First-principles data

wurtzite ZnTe [#186] by MACE-MPA-0 (machine-learned potential) (remark: without LO-TO splitting) => ω_max(Γ) 167 1/cm; vs experimental value: ZnTe (zinc blende, F-43m): highest zone-centre phonon 177 cm⁻¹ (single crystal, 300 K, off-resonance Raman)
Ba2HgP2 [I4/mmm] by DFT-PBEsol (remark: without LO-TO splitting) => ω_max(Γ) 337 1/cm
BaCaBi2O4I2 [#38], biaxial ε∥ = +3%, (001) plane by DFT-PBEsol (remark: without LO-TO splitting) => ω_max(Γ) 497 1/cm
HfRhPdCu [#47] by DFT-PBEsol (remark: without LO-TO splitting) => ω_max(Γ) 218 1/cm
RuNi2Cu [P-6m2] by DFT-PBEsol (remark: without LO-TO splitting) => ω_max(Γ) 289 1/cm
ordered AlAs0.75Sb0.25 [#156], lattice parameters set to Ga4As3Sb values by DFT-r2SCAN (remark: without LO-TO splitting) => ω_max(Γ) 384 1/cm
BaCaZn2Ge2 [#164] by DFT-HSE06 (remark: without LO-TO splitting) => ω_max(Γ) 213 1/cm
La2Ag2Al [#71] by DFT-PBEsol (remark: without LO-TO splitting) => ω_max(Γ) 253 1/cm
Mg2PbSiPAs3 [#1] by DFT-HSE06 (remark: without LO-TO splitting) => ω_max(Γ) 448 1/cm
Ta8Cd [I4/mmm] by DFT-r2SCAN (remark: without LO-TO splitting) => ω_max(Γ) 181 1/cm
CdScAsSe [#160], lattice parameters set to CdYAsSe values by DFT-r2SCAN (remark: without LO-TO splitting) => ω_max(Γ) 233 1/cm
Hf2Au3Rh [#99] by DFT-PBEsol (remark: without LO-TO splitting) => ω_max(Γ) 171 1/cm
RbNaTe [#129] by SevenNet-0 (machine-learned potential) (remark: doubtful: it relaxed to a cell whose proportions differ from the given one's by over 8%; without LO-TO splitting) => ω_max(Γ) 143 1/cm
ZrIrPtAu [#47] by PET-OMat-S (machine-learned potential) (remark: without LO-TO splitting) => ω_max(Γ) 177 1/cm
TaO [#166] by DFT-PBEsol (remark: without LO-TO splitting) => ω_max(Γ) 323 1/cm
MoC [Cmcm], on the lattice of MoB by HISS (remark: without LO-TO splitting) => ω_max(Γ) 675 1/cm
LaYCu2Al6 [Amm2], on the lattice of LaYCu2In6 by DFT-PBEsol (remark: without LO-TO splitting) => ω_max(Γ) 242 1/cm
SO2 [#41], pressure: 1 GPa by r²SCAN+D3(BJ) (remark: without LO-TO splitting) => ω_max(Γ) 1317 1/cm; vs experimental value: SO2 (Aea2) at ambient pressure: highest zone-centre phonon 1322 cm⁻¹ (infrared absorption)
CaCo2O6 [#162], +1.5% [11-20] uniaxial strain by PET-OMat-S (machine-learned potential) (remark: without LO-TO splitting) => ω_max(Γ) 627 1/cm
CuC2N3 [#63], biaxial ε∥ = -1%, (001) plane by HSE06+D3 (remark: without LO-TO splitting) => ω_max(Γ) 2496 1/cm; vs experimental value: unstrained CuC2N3 (Cmcm): highest zone-centre phonon 2294 cm⁻¹ (powder, Raman and infrared spectroscopy)
Ga5N2As2Sb [#160], (0001)-plane biaxial strain: +2%, cell clamped out of plane by SevenNet-0 (machine-learned potential) (remark: without LO-TO splitting) => ω_max(Γ) 518 1/cm
AsOF [#33], +1% [001] uniaxial strain by rVV10 (remark: doubtful: it relaxed to a cell whose proportions differ from the given one's by over 8%; without LO-TO splitting) => ω_max(Γ) 727 1/cm
InGa5P3Sb3 [#156], pressure: 2 GPa by DFT-PBEsol (remark: without LO-TO splitting) => ω_max(Γ) 360 1/cm
Rb2Ca2SbBi [#99], -1.5% [100] uniaxial strain by r²SCAN+D4 (remark: without LO-TO splitting) => ω_max(Γ) 200 1/cm
AuGa2AlSb4 [#12] by DFT-PBEsol (remark: without LO-TO splitting) => ω_max(Γ) 222 1/cm
KLi2F3 [#71], biaxial ε∥ = -1.6%, (010) plane by HISS (remark: without LO-TO splitting) => ω_max(Γ) 514 1/cm
Ag2CO3 [#11], biaxial ε∥ = +1.5%, (010) plane by PET-OMat-S+D3(BJ) (machine-learned potential) (remark: without LO-TO splitting) => ω_max(Γ) 1479 1/cm
ScZrZn6 [P-6m2] by MACE-MPA-0 (machine-learned potential) (remark: without LO-TO splitting) => ω_max(Γ) 194 1/cm
α-TiPt, +3.38% shear deformation between [100] and [010] by DFT-HSE06 (remark: without LO-TO splitting) => ω_max(Γ) 262 1/cm
Sc3GeSe2 [Immm], +3% uniaxial strain along [100] by DFT-HSE06 (remark: without LO-TO splitting) => ω_max(Γ) 262 1/cm
Pd4AuIn [#12] by DFT-PBEsol (remark: without LO-TO splitting) => ω_max(Γ) 202 1/cm
Na2SnZrTe4 [P2/m] by PET-OMAD-S (machine-learned potential) (remark: without LO-TO splitting) => ω_max(Γ) 193 1/cm